Within PBEsol, Sn3GeO8 (space group C2/m) (+1.5% biaxial strain in the (010) plane) is found to have a harmonic mean of the directional hole effective masses of 1.473 m_e, a ΔE vs. the undeformed cell of 4.254 meV per atom and an avg. in-plane stress (+ = tension) of 4.208 GPa.

Within PBEsol, rhombohedral CsBe2BO3F2 (space group R32) is found to have a harmonic mean of the directional hole effective masses of 2.481 m_e.

orthorhombic Ge2N2O (space group Imm2) (uniaxial strain ∥ [010]: -1.5%) was studied in PBEsol+D3(BJ) (remark: doubtful), where its harmonic mean of the directional hole effective masses equals 1.450 m_e.

orthorhombic Pb2CdAs2 (space group Cmc21) (under +1.5% shear between [100] and [001]) was studied in PBE, where its harmonic mean of the directional hole effective masses equals 0.196 m_e, its ΔE vs. the undeformed cell equals 0.195 meV per atom and its shear stress equals 0.178 GPa.

Within SCAN, orthorhombic CaMgOS (space group Pmmm) is found to have a harmonic mean of the directional hole effective masses of 0.910 m_e.

orthorhombic Ga3Al3P5As (space group Pmm2) (uniaxial strain ∥ [100]: +1%) was studied in LAK, where its harmonic mean of the directional hole effective masses equals 0.314 m_e.

Within WC, Mg3ZnSe4 (space group P3m1) is found to have a harmonic mean of the directional hole effective masses of 0.447 m_e.

orthorhombic tellurium(IV) fluoride (space group P212121) (under +3% shear between [001] and [010]) was studied in PBEsol+D3(BJ), where its harmonic mean of the directional hole effective masses equals 0.694 m_e.

rhombohedral MgB2ZrO6 (space group R-3) was studied in PBEsol, where its harmonic mean of the directional hole effective masses equals 2.181 m_e.

orthorhombic Ca2TiSnO6 (space group Pmm2) was studied in PBEsol (remark: doubtful), where its harmonic mean of the directional hole effective masses equals 1.587 m_e.

Within PBE, monoclinic lithium metaniobate (space group C2/m) (uniaxial strain ∥ [100]: +0.8%) is found to have a harmonic mean of the directional hole effective masses of 1.514 m_e.

Within RPBE, rhombohedral lithium metaarsenate (space group R-3c) (+1.5% biaxial strain parallel to (0001), zero out-of-plane strain) (remark: doubtful) is found to have a harmonic mean of the directional hole effective masses of 1.647 m_e.

Within PBEsol, trigonal Cd5MgS2Se4 (space group P3m1) is found to have a harmonic mean of the directional hole effective masses of 0.295 m_e.

A sheet of LiBiBr4 (+0.5% biaxial strain in its plane) was studied in PBE, where its harmonic mean of the directional hole effective masses equals 1.197 m_e, its ΔE vs. the undeformed cell equals 0.142 meV per atom and its mean in-plane stress (σxx + σyy)/2 (negative in compression) equals 0.107 N/m.

Within PBE, trigonal Al2InN3 (space group P-3m1) (remark: doubtful) is found to have a harmonic mean of the directional hole effective masses of 0.792 m_e.

Within PBEsol, cubic cadmium gallium sulfide (space group Fd-3m) is found to have a harmonic mean of the directional hole effective masses of 0.675 m_e, a Voigt–Reuss–Hill shear modulus of 26.89 GPa, a Young's modulus E in the Hill approximation of 72.74 GPa, an elastic stiffness c11 of 96.54 GPa and an elastic stiffness c12 of 74.90 GPa. Experimentally, CdGa2S4 (I-4) has a hole mass of 0.59 m_e (single crystal, 10 K, analysis of measured exciton spectra).